Computed values

PET-MAD-S 1.6 (machine-learned potential) predicts that ordered Ta0.5Nb0.5N (space group P-6) has a lowest ω_opt(Γ) (< 0 if imaginary) of 159.5 1/cm. WC+SOC gives a 2D sheet of MoS2 (under an in-plane biaxial strain of +2.4%) a calculated VBM–CBM gap of 1.0 eV. PBE+D3 predicts that a 2D sheet of GaTe has an ionization energy of 4.8 eV. r2SCAN meta-GGA gives Pb3HfTi2O9 (space group P4/mmm) an orientationally averaged effective hole mass (harmonic average) of 0.446 m0. DFT (PBEsol) gives Mn3TeO6 (space group R-3) (-2.25% biaxial strain in the (11-20) plane) (remark: not the ground state) a net spin moment of 1.5 μ_B/atom. MACE-MPA-0 (machine-learned potential) gives Mn3Co3Ga2 (space group R-3m) a lowest ω_opt(Γ) (< 0 if imaginary) of 88.11 1/cm. LAK predicts that WMo2N3 (space group C2/m) (C2/m order with 50% unlike pairs) has a calculated VBM–CBM gap of 0.0 eV. DFT (PBEsol) predicts that AlBi2FeO6 (space group R3) (biaxial ε_∥ = +1%, (0001) plane) (remark: not the ground state; doubtful: two programs disagree under PBEsol) has an electron effective mass of 4.91 m0. DFT (PBE) predicts that AsCoRh (space group Pnma) has a formation energy per atom of -0.3 eV per atom. DFT (PBEsol) predicts that TiSO5 (space group Pnma) (at 3 GPa) has a distance from Ti to its farthest first-shell neighbor of 2.069 Å and a volume change of -2.825 %. DFT (PBEsol) gives NiPtTi (space group Imm2) a near-Fermi-level density of states (DOS, window half-width ≈ 0.2 eV) of 0.687 states/eV per atom and an average band velocity magnitude at E_F of 3.171 10⁵ m/s. r2SCAN meta-GGA predicts that Co2Ir (space group P-3m1) (remark: not the ground state) has a net spin moment of 1.4 μ_B/atom. DFT (PBEsol) gives BaHfS3 (space group I4/mcm) a v_t (polycrystal) of 2.548 km/s and a Debye temperature Θ_D from the average sound velocity of 294.2 K. LDA (VWN) gives CdPbSe2 (space group R-3m) an electron effective mass of 0.19 m0. DFT (PBE) predicts that Ni4GeSi3 (space group P21) (at 10 GPa) has a mean atomic volume of 11 A^3/atom. DFT (PBEsol) predicts that InLi (space group Pm-3m) has a density ρ of 5.433 g/cc, an average distance from each atom to its closest neighbor of 2.891 Å, an a-axis length of 3.339 Å and an average of the 8 shortest interatomic distances from the In site of 2.891 Å. In the lab, InLi (Fd-3m) shows a density of 5.158 g/cm³ (single crystal, 293 K). DFT (PBE) predicts that CrFeO3 (space group R3c) has a mean atomic volume of 10 A^3/atom. optB86b-vdW gives a 2D sheet of NbS4V (under an in-plane biaxial strain of +2%) (remark: doubtful) a work function Φ of 6.1 eV. HSE06@PBE gives Si2N2O (space group Cmc21) (+2.4% biaxial strain in the (001) plane, other dimensions held) a calculated direct band gap of 6.111 eV. HSE06@PBE gives cubic perovskite CsCdF3 (space group Pm-3m) (+1.2% uniaxial strain along [001]) a calculated VBM–CBM gap of 5.3 eV. RPBE predicts that Al2Co (space group C2/c) (lattice parameters set to CoIn2 values) (remark: doubtful) has a near-Fermi-level density of states (DOS, window half-width ≈ 0.4 eV) of 0.843 states/eV per atom. MS2 predicts that Al6N5P (space group P3m1) has a near-Fermi-level density of states (DOS, window half-width ≈ 0.4 eV) of 0.048 states/eV per atom. DFT (PBEsol) predicts that InNaO2 (space group R-3m) (lattice parameters set to AgInO2 values) has an average distance from each atom to its closest neighbor of 2.089 Å and an average of the 2 shortest interatomic distances from the Na site of 2.060 Å. DFT (PBE) gives C2Cd2Co3Ni3 (space group P4mm) (+1.5% (110) biaxial strain, out-of-plane dimension fixed) a near-Fermi-level density of states (DOS, window half-width ≈ 0.2 eV) of 0.830 states/eV per atom, a spin polarization around the Fermi energy of 13.82 %, a largest on-site spin moment of 0.479 Bohr magnetons, a strain energy of 6.657 meV per atom and a mean in-plane stress σ_∥ (positive = tensile) of 5.849 GPa. PET-MAD-S 1.6 (machine-learned potential) predicts that BHfN2Cl (space group I-4m2) has a formation energy per atom of -1.4 eV per atom. r2SCAN meta-GGA predicts that TiGe (space group F-43m) (remark: without LO-TO splitting) has a highest-frequency Γ mode without LO–TO splitting of 260 1/cm. DFT (PBE) gives Al2Ni (space group Immm) an a-axis length of 3.108 Å, a unit-cell parameter b of 3.263 Å, a unit-cell parameter c of 7.994 Å, a density ρ of 4.614 g/cc, an average distance from each atom to its closest neighbor of 2.551 Å and a minimum distance from Ni to its nearest neighbors of 2.585 Å. B3LYP predicts that C7HfSi6 (space group R3m) has a calculated direct band gap of 2.457 eV. HSE06 hybrid DFT gives CLYC (Cl6Cs2LiY) a calculated direct band gap of 6.382 eV. When it is measured, the band gap is 7.5 eV (estimate from optical spectroscopy). PW91 predicts that Pb3SSe2 (space group Immm) (+1.2% biaxial strain in the (001) plane) has a calculated direct band gap of 0.521 eV. vdW-DF gives CoFe (space group Cmmm) (-0.5% uniaxial strain along [001]) a net spin moment of 2.1 μ_B/atom. As measured, unstrained CoFe (Pm-3m) has a saturation moment per atom of 2.4 μB (nearly complete atomic order). DFT (PBEsol) predicts that a sheet of TiPBr (-1.5% uniaxial strain in its plane, at right angles to a shortest lattice vector) has an in-plane transverse strain of 0.175 %.